crystal; space group; case; method; volume [Å³/atom]; experimental value
trigonal Nb2CN; P3m1; -3% uniaxial strain along [1-100]; PET-OMat-S (machine-learned potential); 13.9; -
HfZrO4; Pc; -; SevenNet-l3i5 (machine-learned potential); 11.6; -
bcc vanadium; -; at 5 GPa; PBE; 13.1; V (Im-3m) at ambient pressure: volume 13.86 Å³/atom (diffraction)
orthorhombic MnCoTe2; Pmma; -3% biaxial strain in the (001) plane; PBEsol; 17.0; -
orthorhombic CsRbPt3S4; Cmmm; -; MACE-MPA-0+D3(BJ) (machine-learned potential); 24.2; -
hexagonal WTi2ReS8; P-6m2; +0.8% biaxial strain in the (0001) plane; PBE+D3(BJ); 17.9; -
rhombohedral AuGaSbCl; R3m; at 1.5 GPa; r2SCAN; 23.7; -
Be2Ir4GaAl; R-3m; +1.6% biaxial strain in the (0001) plane; PET-OMat-S (machine-learned potential); 12.8; -
rhombohedral CoSnSb2; R3m; -; PBEsol; 27.5; -
orthorhombic BaPb2Sb2; Cmc2_1; -; PET-OMat-S (machine-learned potential); 37.1; -
Mg3ZnO4; Pmm2; +1.5% biaxial strain in the (010) plane; PET-OMat-S (machine-learned potential); 11.7; -
orthorhombic InAl2As3; Imm2; -; PBE; 25.3; -